First-principles data

| Crystal | Space group | Case | Functional | Volume per atom [Å³/atom] | experiment |
|---|---|---|---|---|---|
| RuS4W | P2_1/c | at 5 gigapascals | PET-OMat-S (machine-learned potential) | 15.6 | - |
| As3Ca2Cd3 | P4mm | - | DFT-PBEsol | 22.1 | - |
| CeO2 | P42/mnm | - | DFT-PBEsol | 15.5 | CeO2 (Fm-3m): volume 13.18 Å³/atom (298 K, diffraction) |
| C3Si7 | Imm2 | at 16 gigapascals | DFT-PBEsol | 11.7 | - |
| GeCSi2O8 | P3 | at 10 GPa | PET-OMAD-S (machine-learned potential) | 12.2 | - |
| HfTi5N6 | P-1 | +2.4% biaxial strain in the (100) plane | DFT (r2SCAN) | 10.3 | - |
| C2K2O6Zn | R-3m | - | LDA+U | 10.9 | - |
| C5Si4Zr | I-4 | - | DFT-PBEsol | 11.4 | - |
| OZr3 | R-3c | ε_[0001] = +1%, uniaxial | PET-MAD-S 1.6 (machine-learned potential) | 18.1 | unstrained OZr3 (R-3c): volume 17.83 Å³/atom (diffraction) |
| ordered Ta0.5Nb0.5N | Imm2 | - | DFT-PBEsol | 10.7 | - |
| F11I2Ta2 | C2 | - | rev-vdW-DF2 | 18.3 | - |
| Co3NiSi8 | C2/m | ε_[010] = -0.5%, uniaxial | GFN1-xTB (tight binding) | 13.9 | - |
| O9ReW2 | P-3m1 | ε_[11-20] = -2%, uniaxial | PET-OMat-S (machine-learned potential) | 14.1 | - |
| CdMnSSe | P3m1 | no spin | DFT-PBE | 22.2 | - |
| GaAl2Bi3 | P3m1 | - | DFT-PBEsol | 31.9 | - |
| AlCu7 | R-3m | under biaxial strain of -2.4% in the (11-20) plane | GFN1-xTB (tight binding) | 14.7 | - |